Cu(OH)F (P21/c): theory against experiment

Volume: lab: 9.87 Å³/atom (diffraction) | calculated: DFT (r2SCAN) 9.02 Å³/atom; r²SCAN+rVV10 9.63 Å³/atom; r²SCAN+U+rVV10 9.62 Å³/atom; PBE0 9.94 Å³/atom; r²SCANh 8.96 Å³/atom